Computed values

We ran r2SCAN on CaMgTeSO8 in P3m1 and found that its mean electron mass is 0.59 m_e. We ran LDA on Te substituting for Sb (site 3 of 4) in GaAl4AsSb4 in R3m (1 in 28) (remark: doubtful: it includes the strain energy of another functional's geometry) and found that its substitution energy is -0.15 eV. When CrRh3 in Pm-3m is calculated with r2SCAN, the volume is 13.6 Å³/atom. When Li2PtBr6 in P-31m is calculated with r2SCAN+D3(BJ), the volume is 25.6 Å³/atom. We ran LDA on an O_N center (site 2 of 3) in Hf4Zr2CN5 in C2/m (site fraction 1/15) and found that its density of states within about 0.4 eV of the Fermi level is 0.283 states/eV per atom. When a sheet of In4S2Se3Te in Pm (2 layers) is calculated with r2SCAN+D3(BJ) (remark: doubtful), the electron affinity is 5.92 eV. We ran rMS-RPBEl on a (0 1 0) slab of W2Ga2Al7 in C2/m (film thickness 4.1 Å) (remark: doubtful: it includes the strain energy of another functional's geometry) and found that its surface energy is 1.49 J/m2. We ran LDA on Sr substituting for Ca in CaCu3S3 in R-3 (1 in 8) and found that its density of states within about 0.4 eV of the Fermi level is 0.617 states/eV per atom. We ran AM05 on Se substituting for Cl in Ba4As2ClI in P2/m (1 in 4) and found that its theoretical widest gap near the Fermi level is 1.427 eV and its theoretical gap between filled and empty levels is 0.066 eV. We ran PBEsol on a (0 0 1) slab of HoAu2 in I4/mmm (film thickness 9.0 Å) and found that its surface energy is 1.25 J/m2. We ran HSE06 on Cu7Al3 in C2/m (remark: doubtful: it includes the strain energy of another functional's geometry) and found that its energy of formation is -0.19 eV/atom. We ran HSE06 on a neutral Vac_Ga center in CuGaCl2I2 in P1 (36-atom supercell, elemental reference states) (remark: doubtful: it includes the strain energy of another functional's geometry) and found that its defect formation energy is 4.60 eV. When a neutral B vacancy in YbBO3 in R-3c (40-atom cell) is calculated with mBJ (remark: 4f moments left out), the net spin moment of the cell is 3 μB and the largest spin moment on one atom is 0.781 μB. We ran PBEsol on the (010) surface of Y4AlCl5 in C2/m (7.5 Å film) and found that its work function is 3.09 eV. We ran PBEsol on a neutral Se_i center in Ni2Se3 in R-3c (Ni-rich environment, 30 atoms per supercell) and found that its defect formation energy is 2.63 eV. We ran r2SCAN on IrPt7Ni2 in Cm and found that its net moment is 0.29 μB/atom. When a two-dimensional structure of HfPtSe2Te2 in Cm (thickness of 3 layers) is calculated with r2SCAN+D3(BJ)-ATM (remark: doubtful), the ionization energy is 5.05 eV. When the (10-10) surface of UPdGa in P-62m (5.9 Å film) is calculated with PBEsol, the density of states within about 0.2 eV of the Fermi level is 2.478 states/eV per atom, the spin polarisation near the Fermi level is 75.49 % and the largest spin moment on one atom is 2.364 μB. We ran HSE12 on a two-dimensional structure of SiP in R3m (1 monolayer) and found that its theoretical band gap is 2.42 eV. When bulk SiP (Cmc21) is measured, the band gap is 1.71 eV. When the (100) surface of InGa3 in I4/mmm (6.1 Å film) is calculated with HSE06 (remark: doubtful), the density of states within about 0.2 eV of the Fermi level is 0.328 states/eV per atom. We ran r2SCAN+D3(BJ)+SOC on Hf2Pt2Se5Te3 in Pm and found that its density of states within about 0.4 eV of the Fermi level is 0.214 states/eV per atom. When CsCdZn3As3 in Pmm2 is calculated with HSE06, the theoretical widest gap near the Fermi level is 0.642 eV and the theoretical gap between filled and empty levels is 0.642 eV. When a neutral Ba_i center in Ba3Fe2O5Te in P4/mmm (calculated in a cell of 33 atoms) is calculated with r2SCAN (remark: not the ground state), the largest shift of a host atom is 1.441 Å. We ran HSE06 on a C_N center in Ca4N2ClI in R-3m (site fraction 1/8) (remark: doubtful: differences from other cells or methods may come from unequal k-meshes, smearings or other settings) and found that its largest spin moment on one atom is 0.382 μB.